Computed values

Crystal & Space group & System & lab value & Theory & Computed bandgap energy [eV] \\
\hline
A-type Sc2O3 & - & - & Sc2O3 (Ia-3): band gap = 6.0 eV (approximate) & rSCAN & 3.95 \\
hexagonal B1 N1 & #187 & atomically thin sheet, 2 layers thick & B1 N1 (P-6m2): optical gap = 6.15 eV (nanostructure, 1 layer, 4 K, deep-UV reflectance contrast) & LDA & 4.38 \\